## Ge₂SSe, 2D sheet, in-plane ε_xx = ε_yy = -2%
PBEsol results
E_vac − E_CBM: 3.35 eV

## Zn₂SiGeP₄ in Pc, #7, biaxially strained by +3.6% in the (010) plane, cell otherwise fixed
r2SCAN results
average nearest-neighbor distance ⟨d_NN⟩: 2.325 angstrom
shortest Ge–neighbor distance in the first coordination shell: 2.359 angstrom
longest Ge–neighbour distance in the first coordination sphere: 2.415 angstrom

## TiZrSe₄ in Imma, #74
r2SCAN results
mean atomic volume: 24.7 Å³ per atom
measured: TiZrSe4 (P2/m): volume = 23.13 Å³/atom (diffraction)

## HfZrO₄ (HZO) in P-4m2, #115, biaxially strained by +1% in the (001) plane
SevenNet-0+D3(BJ) (machine-learned potential) results
remark: without LO-TO splitting
highest Γ-point phonon frequency: 631 1/cm

## FeCoPtNi in Pmm2, #25, uniaxial strain ε = +0.8% along [010]
PBEsol results
cell parameter a: 2.604 angstrom
cell parameter along the b axis: 3.534 angstrom
lattice constant c: 5.197 angstrom
calculated density: 12.79 g/cm³
average nearest-neighbor distance ⟨d_NN⟩: 2.501 angstrom
shortest Fe–neighbor distance in the first coordination shell: 2.506 angstrom

## Ti₂HfMoSi₄ in Pmm2, #25
PBEsol results
calculated band gap: 0.00 eV

## InCu₃O₂ in Pmma, #51
PBEsol results
average DOS within approximately ±0.4 eV of the Fermi level: 0.170 states/eV per atom

## NiSi (nickel monosilicide) in P6₃/mmc, #194
PBEsol results
mean atomic volume: 15.0 Å³ per atom
measured: NiSi (Pnma): volume = 12.10 Å³/atom (diffraction)

## BaLaCu₂O₆ in P4/mmm, #123
r2SCAN results
mean atomic volume: 11.8 Å³ per atom

## PtS (platinum(II) sulfide) in P4₂/mmc, #131, biaxially strained by +0.5% in the (100) plane
GW (G₀W₀@PBE) results
calculated band gap: 1.05 eV
measured: PtS (tetragonal, B17, P42/mmc): band gap = 0.64 eV (polycrystal, thermal gap, p-type)

## CdSe (cadmium selenide) in P6₃mc, #186, lattice parameters set to CdS values
PBEsol results
remark: doubtful
ε_s: 9.5
measured: unstrained CdSe (P63mc): static permittivity = 9.53 (single crystal, 300 K, component for shear acoustic mode)

## Ba₂WReO₆ in Fm-3m, #225
SCAN results
remark: doubtful: it includes the strain energy of another functional's geometry
formation enthalpy: -2.42 eV atom⁻¹

## WMoS₃Te in P3m1, #156, biaxially strained by -1.5% in the (0001) plane
LDA results
directionally averaged hole effective mass (harmonic mean): 0.876 m0

## ZrSiC2 in P3m1, P3m1 order with 38% unlike pairs
PBE results
remark: doubtful: the gap is so narrow that the bands may be inverted
directionally averaged hole effective mass (harmonic mean): 0.265 m0

## cubic germanium monosulfide in Fm-3m, #225
PET-OMat-S (machine-learned potential) results
mean atomic volume: 20.1 Å³ per atom
measured: GeS (Pnma): volume = 20.48 Å³/atom (diffraction)

## Pt₃NiSi₄ in Pm, #6, biaxially strained by +1% in the (001) plane
PET-OMAD-S (machine-learned potential) results
mean atomic volume: 14.3 Å³ per atom

## WMoSe₄ in P-6m2, #187, biaxially strained by +2% in the (0001) plane
GW (G₀W₀@LDA) results
calculated band gap: 1.01 eV
measured: Mo0.5W0.5Se2 (monolayer, P63/mmc): optical gap = 1.63 eV (monolayer, 12 K, photoluminescence)

## CaMgCuS₃ in P-62c, #190
PBEsol results
maximum zone-centre phonon frequency ω_max of the modelled cell: 333.2 1/cm
relative energy E_rel (reference: P-6 ordering): 27.22 meV atom⁻¹

## Rb₃K₃Ag₂O₂ in P-4m2, #115
PBE results
c33: 31.84 GPa
c44: 8.18 GPa

## Li₂AuP in P6₃/mmc, #194, biaxially strained by +2.4% in the (0001) plane
LDA results
average DOS within approximately ±0.2 eV of the Fermi level: 0.073 states/eV per atom

## MgCu2-type ZrZn₂, at p = 2 GPa
r2SCAN results
average DOS within approximately ±0.2 eV of the Fermi level: 1.232 states/eV per atom
melting temperature T_m: 1435 K
measured: ZrZn2 (Fd-3m) at ambient pressure: melting point = 1453 K (quoted from phase-diagram compilations)

## TaW₄CN₄ in P-6m2, #187, biaxially strained by +3% in the (0001) plane
PBE results
calculated band gap: 0.00 eV

## Zr₂SiGe in Pmn2₁, #31, biaxially strained by -2% in the (001) plane
PBEsol results
cell parameter a: 3.747 angstrom
cell parameter along the b axis: 6.855 angstrom
lattice constant c: 5.381 angstrom
calculated density: 6.804 g/cm³
average nearest-neighbor distance ⟨d_NN⟩: 2.594 angstrom
shortest Zr–neighbor distance in the first coordination shell: 2.674 angstrom

## LaScTa2O8 in Cm, +2% uniaxial strain along [100], other dimensions held
PBEsol results
ΔE vs. the undeformed cell: 1.582 meV atom⁻¹
tension-positive uniaxial stress: 2.311 GPa